Computed values

Formula; Symmetry; Case; Theory; Remark; Result; measured
Ba3In2O4S2; I4/mmm; (101) surface, 12.7 Å film; HISS; -; calculated lowest direct band-gap energy E_dir 1.946 eV; -
Zr3S2Se4; No. 12; -; TM; -; calculated lowest direct band-gap energy E_dir 0.583 eV; -
ordered InP0.75Sb0.25(11-20); No. 160; 8.5 Å film; LDA; -; calculated lowest direct band-gap energy E_dir 0.966 eV; -
vacancy-ordered double perovskite K2TiCl6(111); No. 225; 5.6 Å film; HISS; -; calculated lowest direct band-gap energy E_dir 4.320 eV; -
CsInBr2; C2/c; (001) surface, 13.3 Å film; HSE06; -; calculated lowest direct band-gap energy E_dir 3.205 eV; -
ilmenite-type ZnGeO3(10-11); No. 148; 16.5 Å film; HSE06; -; calculated lowest direct band-gap energy E_dir 3.621 eV; -
Sc2Te3; R-3; -; r²SCAN+SOC; -; calculated lowest direct band-gap energy E_dir 0.374 eV; -
ordered Zr0.75Ti0.25Se2; No. 166; 2D form, 1 layer; r2SCAN; -; calculated lowest direct band-gap energy E_dir 0.410 eV; -
Hg2ZnSeTe2(010); No. 8; 8.8 Å film; HSE03; -; calculated lowest direct band-gap energy E_dir 1.494 eV; -
Sb2S2Te; No. 160; 2D form, 2 layers; HISS; -; "calculated lowest direct band-gap energy E_dir 0.721 eV; hole effective mass (harmonic mean over directions) 0.494 m_e"; -
Al2O3(010); No. 15; 5.7 Å film; r²SCAN+D3(BJ)-ATM; -; calculated lowest direct band-gap energy E_dir 4.053 eV; bulk Al2O3 (R-3c): band gap = 8.8 eV
Al2BP3; -; (100) thin film, about 7 Å thick (on the ordered crystal's own axes), with As for the outermost P; HISS; -; calculated lowest direct band-gap energy E_dir 1.674 eV; -
Ta2WMoO11; No. 160; -; HISS; -; calculated lowest direct band-gap energy E_dir 4.905 eV; -
NaAuSe2(010); No. 14; 4.2 Å film; HSE06; -; calculated lowest direct band-gap energy E_dir 2.221 eV; -
Pb2CdS3; No. 63; -; HSE06; -; calculated lowest direct band-gap energy E_dir 1.488 eV; -
SrHI; No. 129; 2D form, 2 layers; r²SCAN+D3(BJ); -; calculated lowest direct band-gap energy E_dir 4.175 eV; -
ordered AlAs0.5Sb0.5; No. 26; -; HSE06; -; "calculated lowest direct band-gap energy E_dir 1.542 eV; hole effective mass (harmonic mean over directions) 0.272 m_e"; -
InAl2As3; Cc; (010) surface, 12.3 Å film; HSE06; -; calculated lowest direct band-gap energy E_dir 2.154 eV; -
ordered WSe0.5Te1.5; No. 8; 2D form, 3 layers; MVS; -; calculated lowest direct band-gap energy E_dir 0.703 eV; -
ordered GaAs0.5Sb0.5(010); No. 31; 16.7 Å film; HISS; -; calculated lowest direct band-gap energy E_dir 1.342 eV; bulk GaAs0.5Sb0.5 (alloy, F-43m): band gap = 0.81 eV
Ga5PAs2Sb2; I-4m2; -; SOGGA; doubtful: the gap is so narrow that the bands may be crossed or inverted; calculated lowest direct band-gap energy E_dir 0.029 eV; -
K2PbSSe; P21/m; (010) surface, 8.6 Å film; HSE06; -; calculated lowest direct band-gap energy E_dir 2.675 eV; -
In2GaP2As; No. 119; -; HSEsol; -; calculated lowest direct band-gap energy E_dir 1.101 eV; -
RbAg2Cl3; -; (010) thin film, about 8 Å thick (on the ordered crystal's own axes); HISS; -; calculated lowest direct band-gap energy E_dir 4.338 eV; -
ordered In0.5Ga0.5AlO3; No. 15; -; HSE06; -; calculated lowest direct band-gap energy E_dir 3.560 eV; -
LiHTe(110); No. 26; 3.7 Å film; HSE06; -; calculated lowest direct band-gap energy E_dir 4.066 eV; -
ordered In0.4Al0.6P0.8Sb0.2(010); No. 8; 8.2 Å film; HSE06; -; calculated lowest direct band-gap energy E_dir 2.034 eV; -
GeSi2O6(001); No. 15; 9.0 Å film; HISS; -; calculated lowest direct band-gap energy E_dir 5.138 eV; -
KTaO3; R-3; (11-20) surface, 8.1 Å film; r2SCAN; -; calculated lowest direct band-gap energy E_dir 4.832 eV; bulk KTaO3 (Pm-3m): smallest direct gap = 4.35 eV (single crystal, spectroscopic ellipsometry)
GeO; No. 31; 2D form, 4 layers; HISS; -; calculated lowest direct band-gap energy E_dir 2.942 eV; -
β-RbSiH3(100); -; 13.8 Å film; HSE06; -; calculated lowest direct band-gap energy E_dir 3.314 eV; -
AlNbO4(001); No. 13; 9.7 Å film; r2SCAN; -; calculated lowest direct band-gap energy E_dir 3.134 eV; -